Simulation summary

According to TM, rhombohedral LaInS₂ (space group R3̄m) has an atomic volume of 28 Å³ per atom. Experiment gives KAgSe (P4/nmm) a volume of 25.84 Å³/atom (diffraction). At the DFT (PBEsol) level, hexagonal KAgSe (space group P6₃/mmc) shows an atomic volume of 27 Å³ per atom. Measurements on unstrained BaTiO3 (R3m) find a volume of 12.85 Å³/atom (diffraction). At the rigid-ion Morse (force field) level, rhombohedral BTO (-0.8% biaxial strain in the (11-20) plane) (remark: doubtful) shows an atomic volume of 13 Å³ per atom. At the DFT (PBEsol) level, cubic LiMoOsIn (space group F4̄3m) shows an atomic volume of 15 Å³ per atom. At the WC level, cubic SnPb₃Te₄ (space group Pm3̄m) shows an atomic volume of 33 Å³ per atom. According to DFT (PBEsol), monoclinic Mn₅W (space group C2/m) has an atomic volume of 12 Å³ per atom. At the DFT (r2SCAN) level, TaNb3Mo4 (space group Pmmm) shows an atomic volume of 17 Å³ per atom. According to rigid-ion Morse (force field), orthorhombic CaMgSn₂O₆ (space group Imm2) has an atomic volume of 12 Å³ per atom. At the DFT-LDA level, cubic Ba₂PSbO₆ (space group Fm3̄m) shows an atomic volume of 13 Å³ per atom. According to OFR2, tetragonal Ti₂CoAl₈ (space group P4/mmm) has an atomic volume of 15 Å³ per atom. At the SG4 level, Cs2TiSe3 (space group Cmcm) (+1% biaxial strain in the (010) plane) shows an atomic volume of 34 Å³ per atom. According to PET-OMat-S (machine-learned potential), rhombohedral Mg₄SSeTe₂ (space group R3m) has an atomic volume of 30 Å³ per atom. According to PET-MAD-S 1.6 (machine-learned potential), trigonal In₃P₂As (space group P3̄m1) (-0.5% uniaxial strain along [0001]) has an atomic volume of 21 Å³ per atom. According to DFT (PBEsol), Mg2Cd3S4Te (space group R3m) has an atomic volume of 26 Å³ per atom. According to hybrid DFT (HSE06), triclinic NiAl₃ (nickel trialuminide) (space group P1̄) has an atomic volume of 14 Å³ per atom. At the MACE-MPA-0 (machine-learned potential) level, orthorhombic TiNbCN (space group Pmm2) shows an atomic volume of 11 Å³ per atom. At the DFT (r2SCAN) level, cubic Mn₂CoAl (space group F4̄3m) (-3% biaxial strain in the (110) plane) (remark: doubtful: the run may have ended in a false, metastable or unconverged electronic or spin state) shows an atomic volume of 12 Å³ per atom. At the PET-OMAD-S (machine-learned potential) level, orthorhombic BaPb₃S₄ (space group Cmmm) shows an atomic volume of 27 Å³ per atom. Experimentally, Li2TiF6 (P42/mnm) has a volume of 10.64 Å³/atom (diffraction). At the LAK level, trigonal Li₂TiF₆ (lithium hexafluorotitanate) (space group P3̄1m) shows an atomic volume of 10 Å³ per atom. At the OFR2 level, cubic Ba₆HfO₈ (space group Fm3̄m) shows an atomic volume of 20 Å³ per atom. At the rev-vdW-DF2 level, trigonal GeSnS₃Te (space group P3m1) (-0.5% biaxial strain in the (0001) plane) shows an atomic volume of 23 Å³ per atom. According to DFT (PBEsol), rhombohedral Cs₃K₂AgSb₂ (space group R3̄m) has an atomic volume of 40 Å³ per atom. At the PET-MAD-S 1.6+D3(BJ) (machine-learned potential) level, tetragonal FrRbK₂OBr₂ (space group I4mm) shows an atomic volume of 35 Å³ per atom. Experiment gives RbLiBr2 (Cmcm) at ambient pressure a volume of 31.56 Å³/atom (diffraction). At the DFT (PBEsol) level, RbLiBr2 (space group Immm) (at 1.5 GPa) shows an atomic volume of 28 Å³ per atom.